DFT results

- elemental tin (Sn) (P63/mmc): DFT (PBEsol) bulk modulus 42 GPa; vs lab value: Sn (I41/amd): bulk modulus = 52 GPa
- BeGeI6KNa (R3): PET-MAD-S 1.6+D3(BJ) (machine-learned potential) bulk modulus 12 GPa
- Cu3LuP2 (P-3m1): r2SCAN meta-GGA bulk modulus 124 GPa
- BaCaOSb2Sr2 (I4mm): MACE-MPA-0 (machine-learned potential) bulk modulus 35 GPa
- FeNiPt2 (P2/m): SevenNet-l3i5 (machine-learned potential) bulk modulus 240 GPa
- C2N2NbTi3 (R-3m): PET-MAD-S 1.6 (machine-learned potential) bulk modulus 257 GPa
- In2S2Se3 (Cm): r2SCAN meta-GGA bulk modulus 24 GPa
- Al3GaMn4Nb4Ni4 (P-43m): DFT (PBEsol) bulk modulus 207 GPa
- Cd3Si2Y2 (C2/m), lattice fixed to that of Y2Al3Si2: PET-OMat-S (machine-learned potential) bulk modulus 123 GPa
- CaO9Ta7 (P4/mmm), lattice fixed to that of BaTa7O9: MACE-MPA-0 (machine-learned potential) bulk modulus 182 GPa
- Mo4Nb3Ta (P4/mmm): HSE06 hybrid DFT bulk modulus 239 GPa
- AgCo4Ni3 (P-4m2): EAM (force field) bulk modulus 146 GPa
- Co2NiW (P4/mmm): DFT (PBEsol) bulk modulus 297 GPa
- N6Sb4Se (Pnnm): DFT (PBEsol) (remark: doubtful: it relaxed to a cell whose proportions differ from the given one's by over 8%) bulk modulus 23 GPa
- GeTaV (P-62m): PET-OMat-S (machine-learned potential) bulk modulus 192 GPa
- AgZnNbO4 (C2), C2 order: MACE-MPA-0 (machine-learned potential) bulk modulus 79 GPa
- Mn2NbNiO6 (P1): HSE06 hybrid DFT bulk modulus 168 GPa
- Sr2BiI (P4/mmm): WC bulk modulus 32 GPa
- Ag2BeSSiTe3 (P1): PET-OMat-S (machine-learned potential) bulk modulus 48 GPa
- Nb3Ta4 (P6/mmm), lattice fixed to that of Ta4V3: PET-MAD-S 1.6 (machine-learned potential) bulk modulus 232 GPa
- Al2Sr (P6/mmm), lattice fixed to that of SrGa2: PET-OMAD-S (machine-learned potential) bulk modulus 54 GPa
- manganese silicon nitride (MnSiN2) (P63/mmc): r2SCAN meta-GGA (remark: not the ground state) bulk modulus 219 GPa
- FeS (P63/mmc): SevenNet-0 (machine-learned potential) bulk modulus 86 GPa; vs lab value: FeS (P-62c): bulk modulus = 73 GPa (300 K, compression data)
- Sc6Bi4SeS (C2): PET-MAD-S 1.6 (machine-learned potential) bulk modulus 65 GPa
- Rh3SnTa12 (Fm-3): PET-OMat-S (machine-learned potential) bulk modulus 203 GPa
- CoFe3Ni8 (Cmmm): MEAM (force field) bulk modulus 190 GPa
- MoCo5PtAl (Amm2): MACE-MPA-0 (machine-learned potential) bulk modulus 211 GPa
- RuPdSb (F-43m): PET-OMat-S (machine-learned potential) bulk modulus 149 GPa
- RuGaH6 (R-3): HSE06 hybrid DFT (remark: doubtful: it relaxed to a cell whose proportions differ from the given one's by over 8%) bulk modulus 34 GPa
- ScCu4Cd (F-43m): HSE06 hybrid DFT bulk modulus 107 GPa
- Sr2SI2 (R-3m): SevenNet-0+D3(BJ) (machine-learned potential) bulk modulus 19 GPa
- Re4TaW2 (I4mm): PET-MAD-S 1.6 (machine-learned potential) bulk modulus 241 GPa